DFT results

## Ba3V2O8 [R-3m], temperature: 300
self-consistent phonons (a learned potential corrected by r2SCAN, on DFT's structure as the potential relaxed it when warm) results
SCPH lowest static phonon frequency of the superlattice at 300 K with an interatomic potential corrected to the r2SCAN level: 47 1/cm
static frequency of the softest cell-doubling mode at 300 K (SCPH, r2SCAN-corrected potential): 47 1/cm
static frequency of the lowest-lying zone-centre optic mode at 300 K by SCPH with an interatomic potential corrected to the r2SCAN level: 56 1/cm
SCPH static frequency of the lowest Γ-point optical mode (if polar) at 300 K with an r2SCAN-corrected MLIP: 56 1/cm
anharmonicity score σ^A with quantum zero-point fluctuations at 300 K from SCPH using an r2SCAN-corrected machine-learned potential: 0.21
SCPH atomic volume at 300 K using an r2SCAN-corrected potential: 16.13 Å3/atom
measured: volume = 15.70 Å³/atom (diffraction)